Calculated properties

cesium bismuth mercury telluride (CsBiHgTe$_{3}$) (Cmcm, orthorhombic), (010) surface by r2SCAN+rVV10 -> ionization potential 3.25 eV
magnesium orthotellurate (R-3, rhombohedral) by HSE06 -> computed E$_{g}$ 5.18 eV
niobium sulfide (Nb$_{5}$S$_{4}$) (I4/m, tetragonal) by r2SCAN+rVV10 -> shear modulus G 66 GPa, modulus of elasticity 173 GPa
magnesium indium telluride (Mg$_{2}$In$_{2}$Te$_{5}$) (P-3m1, trigonal) by r2SCAN+rVV10 -> crystallographic density D$_{x}$ 5.24 g/cc, decomposition energy (negative if stable) 20 meV atom⁻¹, atomization energy per atom 3.06 eV atom⁻¹
Cu$_{3}$GeSe$_{4}$ (Pmn2$_{1}$, orthorhombic) by r2SCAN -> computed E$_{g}$ 0.00 eV
nickel hexachlorostannate (P-31c, trigonal), (0001) surface by r2SCAN+rVV10 -> χ (semilocal DFT) 4.92 eV, semilocal IP 7.70 eV
C$_{4}$S$_{6}$ (P2$_{1}$/c, monoclinic), (010) surface by r2SCAN+rVV10 -> specific surface energy 0.25 J m-2
GeTe7Se8O32 (P1) by r2SCANh -> computed E$_{g}$ 4.08 eV
Ta5NbC4 (C2/m), dilute La solute by r2SCAN -> dilute heat of solution of La 2.10 eV, solution energy of La at the solubility limit 2.10 eV, relaxation volume of the La solute 10.4 Å3
magnesium manganese oxide (Mg$_{3}$MnO$_{4}$) (I4/mmm, tetragonal), neutral oxygen monovacancy by r2SCAN+U -> change in net magnetic moment per vacancy 0.00 μ_B
cubic N$_{3}$Ta$_{2}$ by r2SCAN -> incompressibility 288 GPa [expt.: N3Ta2 (Pnma): bulk modulus 319 GPa (powder, experimental bulk modulus from cited work)]
Sb$_{4}$SeY$_{5}$ (Immm, orthorhombic) by r2SCAN+rVV10 -> computed E$_{g}$ 0.00 eV
MgPdTe (F-43m) by r2SCAN -> incompressibility 83 GPa
yttrium orthovanadate (I4$_{1}$/amd, tetragonal), gap: HSE06, wavelength: 589, thickness: 500 by r2SCAN with independent particles and HSE06's gap, where absorption reaches 1 per μm (remark: 0.36 eV above the gap) -> photon energy at α = 1 × 10⁴ cm⁻¹ 4.85 eV
As$_{4}$BeCdGe$_{2}$ (I-4, tetragonal), interstitial fluorine atom by the study of a defect (r2SCAN, against HSE06's band edges) -> ΔH$_{f}$ of the defect at E$_{F}$ = E$_{VBM}$ + E$_{g}$/2 in its most favorable growth limit 2.28 eV, interstitial formation energy at mid-gap (elemental reference) -2.58 eV
Cu-Al compound Cu$_{7}$Al (Fm-3m, cubic), (111) surface by PET-MAD -> MLIP molecular adsorption energy of H$_{2}$S (MLIP-relaxed structures) -0.50 eV
Ca-Mg-Zn compound CaMg$_{4}$Zn$_{2}$ (Cmmm, orthorhombic), (131) surface by r2SCAN (remark: on (131), next to Ca, Mg and Zn) -> DFT-r2SCAN reaction barrier for H$_{2}$ dissociation from the adsorbed molecular precursor 0.55 eV, ΔE‡_diss from H$_{2}$(g) (r²SCAN) 0.466 eV, H$_{2}$ dissociated-state energy with the fragments next to each other (r2SCAN meta-GGA) -0.30 eV, r2SCAN TS energy for H$_{2}$ dissociation relative to the gas-phase molecule and clean surface 0.47 eV
TiNbSbO6 (P1) by r2SCAN -> average volume per atom 13.3 Å3/atom
Ag$_{12}$In$_{11}$RuSe$_{36}$Zn$_{12}$ (Cm, monoclinic) by r2SCAN+rVV10 -> computed E$_{g}$ 0.22 eV
NaBaSn (Imm2) by r2SCAN+rVV10 -> crystallographic density D$_{x}$ 4.48 g/cc, decomposition energy (negative if stable) 33 meV atom⁻¹, atomization energy per atom 2.82 eV atom⁻¹
As2TeS6 (C2/m), (20-1) surface by r2SCAN+D4 -> work function 5.87 eV
lithium hafnate (Cmmm, orthorhombic) by the study of doping limits (r2SCAN, against HSE06's band edges) -> n-type doping limit below the CBM 0.17 eV
orthorhombic lanthanum scandate, neutral oxygen monovacancy by r2SCAN -> change in net magnetic moment per vacancy 0.00 μ_B
Hf$_{3}$N$_{2}$O$_{3}$ (Cmcm, orthorhombic) by r2SCAN -> depth of the electron polaron state below the conduction band minimum 0.65 eV, electron self-trapping energy 0.12 eV, energy level below the CBM of an electron self-trapped on Hf 0.65 eV
rock salt tantalum carbide (Fm-3m, cubic), single fluorine impurity atom by r2SCAN -> C-site substitutional solution enthalpy of F -1.95 eV, enthalpy of solution of F substituting for C at the solubility limit 2.01 eV, ΔV per F-for-C substitution 4.8 Å3
La4Ti3O12 (R-3), interstitial Ni by r2SCAN, against HSE06's band edges -> donor transition level below the conduction band minimum 0.83 eV, depth of the deepest CTL from the closest band edge 1.77 eV
CdCN2 (R-3m) by r2SCAN -> incompressibility 99 GPa
bismuth scandium tantalum oxide (BiSc$_{15}$Ta$_{16}$O$_{64}$) (C2, monoclinic) by r2SCAN -> magnetic moment per atom 0.00 μB/atom
K2Sr3Br8 (C2/m) by r2SCAN -> incompressibility 13 GPa
Li2UO4 (Pnma) by r2SCAN -> magnetic moment per atom 0.00 μB/atom
lead mercury titanium oxide (Pb$_{7}$HgTi$_{8}$O$_{24}$) (P4mm, tetragonal) by B3LYP -> computed E$_{g}$ 3.01 eV
Cu4Mo5O17 (P-1), Ta on Mo's site by the study of a defect (r2SCAN, against HSE06's band edges) -> ΔH$_{f}$ of the defect at E$_{F}$ = E$_{VBM}$ + E$_{g}$/2 in its most favorable growth limit 0.84 eV